Calculated properties

| Formula | Symmetry | Case | observed | Functional | Remark | Result |
|---|---|---|---|---|---|---|
| Al₅Sb₃Se₃ | Pmm2 | - | - | HLE17 | - | effective mass of electrons 0.24 m₀ |
| Y₂Zn₂Cd | P4/mbm | - | - | HSE06 hybrid DFT | doubtful | density of states within about 0.2 eV of the Fermi energy 0.569 states/eV per atom |
| Fe5Co6In | Immm | - | - | BEEF-vdW | - | magnetic moment per atom 1.94 Bohr magnetons per atom |
| Mn₃Pt₅ | P2/m | +1% (001) biaxial strain, out-of-plane dimension fixed | - | PET-OMat-S (machine-learned potential) | - | energy difference ΔE with respect to the unstrained lattice 3.639 meV per atom; half-trace of the in-plane stress tensor (compression negative) 3.795 GPa |
| Ba₃CaO₄ | Cmmm | - | - | r2SCAN meta-GGA | - | Debye temperature ΘD from the average sound velocity 336.9 K |
| Sr₂MgAl₇ | P4̄m2 | - | - | DFT (PBEsol) | - | calculated band gap 0.00 eV |
| chalcopyrite CdGeAs₂ | I4̄2d | (110)-plane biaxial strain: -1.5% | - | PET-OMat-S (machine-learned potential) | - | volume per atom 25.9 Å³/atom |
| CsNaZnS₂ | C2/c | uniaxially strained by +1.5% along [100] | - | r2SCAN meta-GGA | - | calculated lowest direct bandgap 3.112 eV |
| LaZr₂Al | Cmcm | - | - | r2SCAN meta-GGA | - | crystallographic density Dx 5.484 g/cm3; ⟨dNN⟩ 3.064 angstrom; unit cell dimension a 4.535 angstrom; b lattice parameter 20.80 angstrom; cell parameter along the c axis 4.472 angstrom; Al-site bond length averaged over the 9 nearest neighbours 3.170 angstrom |
| Y₂ScNi₉ | R3̄m | external pressure of 4.5 GPa | - | DFT (PBEsol) | - | density of states within about 0.4 eV of the Fermi energy 0.972 states/eV per atom; spin polarisation near the Fermi level -1.81 %; maximum spin magnetic moment on a single atom 0.028 μB |
| zinc-blende GaSb | - | (001)-plane biaxial strain: -0.8% | unstrained GaSb (F-43m): band gap 0.67 eV | HSE06 hybrid DFT | - | calculated lowest direct bandgap 0.663 eV |
| CuAl | P6̄m2 | - | CuAl (C2/m): volume 14.03 Å³/atom (diffraction) | N12 | doubtful: it relaxed to a cell whose proportions differ from the given one's by over 8% | volume per atom 14.8 Å³/atom |
| SrO₂ | Pnma | external pressure of 10 GPa | - | DFT (PBEsol) | doubtful | effective mass of electrons 1.11 m₀ |
| Sc4CSeS2 | Cmme | - | - | DFT-LDA | doubtful: it includes the strain energy of another functional's geometry | E_f -1.64 eV/atom |
| Li₂SnGeSe₄ | Cm | with the lattice vectors of Li₂SnGeS₄ | - | DFT-LDA | - | calculated lowest direct bandgap 1.111 eV |
| Cd₅Be₃S₇Te | Cm | uniaxially strained by -1% along [010] | - | MACE-MPA-0 (machine-learned potential) | - | energy difference ΔE with respect to the unstrained lattice 0.384 meV per atom; longitudinal stress in uniaxial tension (+) or compression (−) -0.553 GPa |